Calculated properties

Formula & Space group & System & Functional & Remark & Theoretical energy band gap [eV] & experimental value \\
\hline
cubic BZO & Pm$\bar{3}$m & (001) biaxial strain, ε = +4.5% & HSE06@PBE & - & 4.61 & unstrained BaZrO3 (Pm-3m): band gap 5.1 eV (powder, UV-vis diffuse reflectance) \\
Y$_2$Co$_2$AlAs & P4mm & at the lattice parameters of La$_2$Co$_2$AlAs & GGA-PBE & - & 0.00 & - \\
YSc$_2$InN$_4$ & I4/mmm & applied [110]–[001] shear of +6.75% & LDA & - & 0.40 & - \\
Ti$_3$NiSi$_4$ & Pm & under biaxial strain of +2.25% in the (001) plane, other dimensions fixed & AM05 & - & 0.00 & - \\
GeIn$_3$SbS$_7$ & P3m1 & - & LDA & - & 0.46 & - \\
MgZnO$_2$ & P3m1 & - & PBEsol+D3(BJ) & - & 1.86 & MgZnO2 (alloy, P63mc): band gap 4.5 eV (film) \\
Li$_2$SbTaO$_6$ & R3 & - & HSE06@PBE & - & 4.77 & - \\
rock-salt neodymium monosulfide & - & - & HSE06 & - & 0.00 & band gap 0 eV (NaCl type, a metal, no gap) \\
PbTiO$_3$ (PTO) & Amm2 & - & GGA-PBE & - & 2.23 & - \\
rhombohedral BTO & - & under biaxial strain of +2.4% in the (0001) plane, other dimensions fixed & r²SCANh & - & 3.91 & unstrained BaTiO3 (tetragonal, P4mm): band gap 3.2 eV \\
WIr$_2$Al & Fm$\bar{3}$m & - & GGA-PBE & - & 0.00 & - \\
YSi$_2$TaO$_8$ & I$\bar{4}$m2 & applied [001]–[110] shear of +1.5% & mBJ & - & 4.82 & - \\
BiAsTa2O4S4 & - & 2D form, on the lattice of BiPTa2O4S4 & GGA-PBEsol & - & 2.15 & - \\
fluorite MgF2 & Fm-3m & - & HSE06@PBE & - & 8.32 & MgF2 (P42/mnm): band gap 12.4 eV (reflectance) \\
TaSe$_2$ (tantalum diselenide) & - & 2D slab, uniaxially strained by -0.75% along a shortest lattice vector & GGA-PBEsol & - & 0.00 & - \\
perovskite potassium trifluorozincate & Pm$\bar{3}$m & - & HSE06@PBE & - & 6.29 & - \\
CuWO4 & P-1 & +1.5% biaxial strain in the (010) plane & GGA-PBE & doubtful: the gap is so narrow that the bands may be crossed or inverted & 0.12 & unstrained CuWO4 (P-1): band gap 2.3 eV \\
Cd$_2$As$_3$I & C2/c & (001) biaxial strain, ε = +1.5% & r²SCAN+D3(BJ)-ATM & - & 1.06 & - \\
Mo$_3$CrN$_4$ & C2/m & +1.5% axial strain in the [0001] direction & GGA-PBEsol & - & 0.00 & - \\
In$_2$ScAlO$_6$ & P$\bar{6}$m2 & - & r²SCAN & - & 2.86 & - \\
WO3 & P4/nmm & - & HSE06@PBE & - & 2.19 & WO3 (P21/c): band gap 2.7 eV (n-type) \\
rock-salt gadolinium mononitride & - & 12 GPa & HSE06 & - & 0.00 & GdN (Fm-3m): band gap 0.95 eV (film, 95 nm, optical absorption) \\
NaAuH$_2$O$_2$ & Pm & 12 GPa & GGA-PBEsol & - & 0.00 & - \\
Sc$_2$Se$_2$Te & R3m & - & PBE+D3(BJ) & - & 0.16 & - \\
t-selenium & - & - & GGA-PBEsol & - & 0.95 & band gap 1.87 eV (trigonal) \\
Bi$_2$Te$_3$ (bismuth(III) telluride) & - & 2D slab & GGA-PBEsol & - & 0.90 & - \\
MgGeN$_2$ (magnesium germanium nitride) & P3m1 & 4 GPa & HSE06@PBE & - & 1.63 & MgGeN2 (Pna21): band gap 4.28 eV (film, optical transmittance) \\
trigonal Al4TeSeS2 & P3m1, no. 156 & - & HSE06@PBE & - & 0.98 & - \\
K$_2$PdCl$_4$ (potassium tetrachloropalladate) & P4/mmm & - & HSE06 & - & 3.13 & optical gap 1.83 eV (single crystal, 8 K, optical absorption) \\
Hg2SeS & P-4m2 & - & GGA-PBEsol & - & 0.00 & - \\
Ga$_8$PAs$_7$ & Cm & applied [001]–[010] shear of +1.8% & GGA-PBE & - & 0.26 & - \\
PtPdSe$_2$S$_2$ & P2$_1$ & +1.5% axial strain in the [100] direction & HSE06 & - & 0.86 & - \\